Calculated properties

TiRu2IrO8 in P2/m was studied in GGA-PBEsol, where its electronic density of states near the Fermi level (within about 0.4 eV) equals 0.591 states/eV per atom. Within GGA-PBEsol, TaNbC in P3m1 is found to have an electronic density of states near the Fermi level (within about 0.4 eV) of 0.382 states/eV per atom. C14 TiFe₂ was studied in GGA-PBE, where its electronic density of states near the Fermi level (within about 0.4 eV) equals 1.120 states/eV per atom, its near-E_F spin polarization equals -7.30 % and its maximum site-projected spin moment equals 1.718 μB. Experimentally, it has an ordered moment of 1.4 μB (for Fe, the largest, on the 6h site, at 4 K). Mn2CoNi in Pmmm was studied in rVV10, where its electronic density of states near the Fermi level (within about 0.4 eV) equals 1.307 states/eV per atom, its near-E_F spin polarization equals -0.87 % and its maximum site-projected spin moment equals 2.326 μB. Au1 Cu5 Sn6 in P3̄m1, No. 164 (under uniaxial strain of +1.5% in the [0001] direction, other dimensions fixed) was studied in GGA-PBEsol, where its electronic density of states near the Fermi level (within about 0.4 eV) equals 0.327 states/eV per atom, its strain energy E_s equals 1.839 meV per atom and its tension-positive uniaxial stress equals 2.359 GPa. Within rev-vdW-DF2, NbW3S7Se in P3m1 is found to have an electronic density of states near the Fermi level (within about 0.4 eV) of 0.210 states/eV per atom. Within AM05, CoAgCu in P3m1 (+3% shear strain between [11-20] and [0001]) is found to have an electronic density of states near the Fermi level (within about 0.4 eV) of 0.869 states/eV per atom and a maximum site-projected spin moment of 1.618 μB. N2 Sc1 Ti1 in P4/mmm, No. 123 (P4/mmm atomic arrangement with 67% mixed pairs) was studied in GGA-PBE, where its electronic density of states near the Fermi level (within about 0.4 eV) equals 0.292 states/eV per atom and its relative energy taking the P4/mmm atomic ordering with 22% unlike-species pairs as zero equals 5.678 meV per atom.